First-principles data

Crystal & Space group & Case & expt. & Method & Remark & Result \\
\hline
Y2Sc4Ge3O2 & I4/mmm & - & - & PBEsol & - & D(E) averaged from about 0.4 eV below to about 0.4 eV above E_F 0.505 states/eV per atom \\
Rh2CoAl & Fm-3m & (110) surface, 8.3 Å film & - & rMS-RPBEl & - & net magnetization 0.8 μB/atom \\
CuSbF6 & R-3 & - & a = 5.304, c = 14.53 Å (single crystal, single-crystal XRD) & r2SCAN & - & a-axis length 5.292 Å; c 14.20 Å \\
ZrIrGa2 & Cmcm & (110) surface, 7.7 Å film & - & HSE06 & - & D(E) averaged from about 0.2 eV below to about 0.2 eV above E_F 0.379 states/eV per atom \\
Pt & - & (111)-cut slab, about 9 Å thick & - & PBEsol+SOC & - & D(E) averaged from about 0.2 eV below to about 0.2 eV above E_F 1.688 states/eV per atom \\
Co2Mn3O8 & C2/m & neutral Mn vacancy (site 1 of 2), 26-atom cell & - & r2SCAN+rVV10 & - & computed maximum gap around the Fermi energy 0.539 eV; computed HOMO-LUMO energy gap ΔE_HL 0.539 eV \\
Hf2SeS3 & Pm & - & - & r2SCAN+D3(BJ) & - & mass density 6.297 g cm⁻³; ⟨d_NN⟩ 2.558 Å; a-axis length 6.335 Å; unit cell dimension b 3.665 Å; c 12.27 Å; cell angle beta (conventional cell) 99.89 degrees \\
Ta4Au & Fmmm & (010) surface, 9.0 Å film & - & BEEF-vdW & - & E_vac − E_F 4.9 eV \\
wurtzite-derived Mg2SbN3 & Cmc21 & (100) surface, 10.3 Å film & - & HSE12 & - & E_vac − E_VBM 5.8 eV \\
Ti3Rh4Au & R-3m & (10-10) surface, 5.0 Å film & - & HISS & doubtful: it includes the strain energy of another functional's geometry & surface energy 2.1 J/m² \\
Sc4Pd2NiZn & R-3m & (11-20) surface, 6.9 Å film & - & HSE06 & - & computed E_g 0.0 eV \\
Cd3Hg4STe6 & Cm & - & - & HSEsol & - & computed E_g 0.4 eV \\
Sc10Sb3As5Se2 & Pm & - & - & BEEF-vdW & doubtful: it includes the strain energy of another functional's geometry & formation energy -1.2 eV atom⁻¹ \\
HfCrP & Pnma & (001) surface, 3.7 Å film & - & rMS-RPBEl & doubtful: it includes the strain energy of another functional's geometry & surface energy 2.3 J/m² \\
Nb2CrRuN2 & P4mm & - & - & MACE-MPA-0 (machine-learned potential) & without LO-TO splitting & highest phonon wavenumber at q = 0 (without LO–TO splitting) 518 cm^-1 \\
Ir4Co6AgRh & Fmm2 & - & - & GAM & doubtful: it includes the strain energy of another functional's geometry & formation energy 0.2 eV atom⁻¹ \\
Rb2K2ZnP2 & R3m & - & - & B3LYP & doubtful: it includes the strain energy of another functional's geometry & alloy formation enthalpy from the R-3m parent compounds K4ZnP2 and Rb4ZnP2 6.662 meV per atom \\
UPb2 & Cmmm & - & - & SevenNet-0 (machine-learned potential) & - & formation energy 0.2 eV atom⁻¹ \\
CaIrO3 & R-3 & (0001) surface, 9.7 Å film & bulk CaIrO3 (post-perovskite, Cmcm): band gap = 0.34 eV (resistivity) & r2SCAN & doubtful: the gap is so narrow that the bands may be crossed or inverted & computed E_g 0.1 eV \\
ZrNbAlC & P63mc & Mo substituting for Nb, 1 in 8 & - & PET-MAD-S 1.6 (machine-learned potential) & - & ΔE_sub 0.8 eV \\
La4YSe5 & I4/m & (001) surface, 11.9 Å film & - & LDA & doubtful & D(E) averaged from about 0.2 eV below to about 0.2 eV above E_F 0.560 states/eV per atom \\
ThOsSi3 & I4mm & - & - & PBEsol & - & D(E) averaged from about 0.2 eV below to about 0.2 eV above E_F 0.379 states/eV per atom \\
KNbO3 & Amm2 & Zr substituting for Nb, 1 in 8 & - & PBEsol & doubtful & net spin magnetisation per cell 0.388 μ_B; largest on-site spin moment 0.028 μ_B \\
Co3Pt & I4/mmm & (100) surface, 9.0 Å film & - & HSEsol & doubtful: the cells may be in different spin or electronic states, so their differences needn't come from the stated change & E_vac − E_F 4.5 eV \\
Ti2Mo2Ru & I4/mmm & - & - & r2SCAN+D3(BJ)-ATM & - & formation energy -0.5 eV atom⁻¹ \\
TiRu2IrCo4 & C2/m & Zn substituting for Co (site 1 of 3), 1 in 16 & - & HISS & - & spin polarisation near the Fermi level 13.40 %; largest on-site spin moment 2.040 μ_B \\
RhPdNiAl & F-43m & (110) surface, 8.4 Å film & - & HSE12s & - & D(E) averaged from about 0.2 eV below to about 0.2 eV above E_F 0.349 states/eV per atom; spin polarisation near the Fermi level -2.77 %; largest on-site spin moment 1.598 μ_B \\
CaNiCN & P4/nmm & (100) surface, 8.6 Å film & - & TM & - & E_vac − E_F 3.0 eV \\
MgRh2NiN & P4/mmm & - & - & vdW-DF-C09 & - & D(E) averaged from about 0.4 eV below to about 0.4 eV above E_F 0.736 states/eV per atom \\
Ta2Ru3Al & P4/mmm & - & - & MACE-MPA-0 (machine-learned potential) & without LO-TO splitting & highest phonon wavenumber at q = 0 (without LO–TO splitting) 341 cm^-1 \\
MgCoCuO4 & Imma & neutral cobalt vacancy defect (Vac_Co), 28-atom cell & - & r2SCAN & doubtful: the moment doesn't fit the electron count, so bands are partly filled on this k-mesh & net spin magnetisation per cell 10.13 μ_B; largest on-site spin moment 0.994 μ_B \\
Al3N2P & I-4m2 & neutral aluminum vacancy defect (Vac_Al) (next to 4 N), 54-atom cell, from the pure elements & - & r2SCAN+D4 & - & E_f 5.3 eV \\